First-principles data

Formula; Symmetry; Case; Method; Remark; Magnetization M [μB/atom]; experiment
Mg2VO3; Immm; -; HSE06; -; 0.00; -
CaMo2O4; I4_1/amd; +2.4% uniaxial strain along [100]; SOGGA11; -; 0.00; -
CoS; P4/nmm; -; HSE06+D3(BJ); doubtful: it relaxed to a cell whose proportions differ from the given one's by over 8%; 0.37; -
MnTl12; Im-3; -; MGGAC; -; 0.32; -
L12 FePd3; Pm-3m; -; MVS; -; 1.10; saturation moment per atom = 1.147 μB (experimental moment per unit cell)
CuMnAs; P4/nmm; -3% biaxial strain in the (001) plane; HSE12; "not the ground state; doubtful: it relaxed to a cell whose proportions differ from the given one's by over 8%"; 1.63; -
Gd3ScN; Pm-3m; -; optB86b-vdW+U; -; 4.57; -
VSeBr; P2_1/m; at 4 GPa; HSE06+D3; -; 0.67; -
antiperovskite Co3MgC; -; -; r2SCAN+SOC; -; 0.32; -
VCo2; Immm; -; AM05; -; 0.42; -
CoTaO3; R-3; on the lattice of CoVO3; r2SCAN+rVV10; -; 0.40; -
TaMn2S6; C2/m; -; rVV10; -; 0.58; -
Ti3WAu2; P4/mmm; -; TM; doubtful; 0.17; -
CoNiAgIr; Pmm2; -1% uniaxial strain along [010]; MS-PBEl; -; 0.85; -
Cs2SrMnBr6; P-3m1; -; LDA; -; 0.50; -
SrMoF6; C2/m; +1.5% biaxial strain in the (100) plane; PBEsol; -; 0.25; -